crystal & space group & case & experimental value & method & remark & result \\
\hline
B2 CoFe & - & - & saturation moment per atom 2.4 μB (nearly complete atomic order) & DFT-r2SCAN & - & net magnetic moment 2.38 μB/atom \\
Mn3Fe5 & Cmm2 & - & - & DFT (LDA) & doubtful: it includes the strain energy of another functional's geometry & formation energy 0.07 eV/atom \\
Sn2S2SeTe & P3m1 & +2% biaxial strain in the (0001) plane & - & PBE+D3(BJ) & - & lattice constant a 3.866 Å; lattice constant c 11.92 Å; density 5.467 g/cm³; mean distance to the nearest neighbour 2.723 Å; shortest distance from S to its first shell of neighbours 2.641 Å; longest distance from S to its first shell of neighbours 2.651 Å \\
ordered Ga1.5Al0.5O3 & R3 & +2% biaxial strain in the (0001) plane & Ga1.5Al0.5O3 (alloy, monoclinic beta, C2/m): band gap 5.15 eV (film, XPS energy loss onset) & HSE06@PBE & - & theoretical band gap 4.26 eV \\
Ga7N3As3Sb & R3m & - & - & DFT (LDA) & - & density of states within about 0.4 eV of the Fermi level 0.159 states/eV per atom \\
ordered Hg0.5Mg0.5Se & P63mc & - & - & DFT-r2SCAN & - & volume 27.9 Å³/atom \\
Sc2AlIn3N6 & P1 & +1.5% biaxial strain in the (010) plane, other dimensions held & - & DFT-PBE & - & energy relative to the unstrained cell 5.715 meV/atom; mean in-plane stress, positive in tension 4.287 GPa \\
AgS4Cl & I41/a & on the lattice of AgS4Br & - & DFT-PBEsol & - & density of states within about 0.4 eV of the Fermi level 0.720 states/eV per atom \\
Mg3SSeTe & P3m1 & - & - & DFT (LDA) & - & volume 26.8 Å³/atom \\
ordered WGe0.25Si1.75 & Pm & -0.8% biaxial strain in the (001) plane & - & MACE-MPA-0 (machine-learned potential) & - & volume 13.6 Å³/atom \\
In2CuSn & C2/m & at 0.5 GPa & - & DFT-PBE & - & density of states within about 0.2 eV of the Fermi level 0.385 states/eV per atom; mean Fermi velocity 11.19 10⁵ m/s \\
ScAlIn2O6 & R3 & +1.2% biaxial strain in the (10-10) plane & - & B3LYP & - & theoretical smallest direct gap 4.469 eV \\
hexagonal lanthanum oxide & P-3m1 & -2.4% biaxial strain in the (0001) plane & unstrained La2O3 (P-3m1): highest zone-centre phonon 408 cm⁻¹ (single crystal, Raman spectroscopy) & PBE+D3(BJ) & without LO-TO splitting & highest zone-center phonon frequency 442 cm-1 \\
Ta2NbMoP4 & P3m1 & +3% biaxial strain in the (0001) plane & - & AM05 & - & volume 15.6 Å³/atom \\
ThCu2H2 & P6/mmm & - & - & DFT (LDA) & - & density of states within about 0.2 eV of the Fermi level 0.496 states/eV per atom \\
ordered Ge0.5Si0.5O2 & P21 & - & - & HSE06@PBE & - & theoretical band gap 5.91 eV \\
MgZnSe2 & R3m & - & - & DFT (LDA) & - & theoretical band gap 1.59 eV \\
SnGeSi12 & R3m & +0.75% biaxial strain in the (0001) plane & - & DFT-PBEsol & - & lattice constant a 3.931 Å; lattice constant c 66.95 Å; density 2.938 g/cm³; mean distance to the nearest neighbour 2.371 Å; shortest distance from Sn to its first shell of neighbours 2.507 Å; longest distance from Sn to its first shell of neighbours 2.586 Å \\
Ni3AgIn6 & P3m1 & -2.4% biaxial strain in the (11-20) plane & - & DFT-PBEsol & - & strain normal to the (11-20) plane 2.219 % \\
ZB indium arsenide & - & +2.4% biaxial strain in the (111) plane, other dimensions held & - & DFT-PBEsol & - & mean distance to the nearest neighbour 2.664 Å; shortest distance from In to its first shell of neighbours 2.664 Å; longest distance from In to its first shell of neighbours 2.685 Å \\
ordered InP0.5As0.5 & Pmm2 & +4.5% biaxial strain in the (001) plane, other dimensions held & - & PET-OMAD-S (machine-learned potential) & - & energy relative to the unstrained cell 39.30 meV/atom; mean in-plane stress, positive in tension 4.744 GPa \\
ZrNBr & - & sheet, on the lattice of ZrNCl & - & PW91 & - & ionization energy 6.24 eV \\
VW & Cmmm & +2% biaxial strain in the (001) plane & - & DFT-PBEsol & - & density of states at the Fermi level 0.891 states/eV per atom; mean Fermi velocity 5.015 10⁵ m/s; energy relative to the unstrained cell 13.36 meV/atom; mean in-plane stress, positive in tension 7.451 GPa \\
Cu2NiAl & Fm-3m & - & - & DFT-PBEsol & - & formation energy -0.22 eV/atom \\
ZnGaAl & P4mm & - & - & DFT (LDA) & - & formation energy 0.08 eV/atom \\
Ga5InP6 & P3m1 & on the lattice of Ga5InAs6 & - & DFT (LDA) & - & mean electron effective mass 0.04 m_e \\
Ga2AlN3 & P3m1 & - & - & PET-MAD-S 1.6 (machine-learned potential) & - & volume 11.1 Å³/atom \\
MgGe2O5 & Cmcm & at 5 GPa & - & mBJ & - & theoretical smallest direct gap 4.644 eV \\
TaW2Mo3 & Pm & - & - & PET-MAD-S 1.6 (machine-learned potential) & - & bulk modulus 195 GPa \\
ordered Hf0.25Zr0.75O2 & P-42m & - & - & r2SCAN+D3(BJ) & - & static dielectric constant 56.1 \\
TiGeO4 & Cmmm & - & - & DFT (LDA) & doubtful: it includes the strain energy of another functional's geometry & formation energy -2.69 eV/atom \\
Ru2Ni & P-3m1 & - & - & DFT-PBEsol & - & elastic Debye temperature 503.8 K \\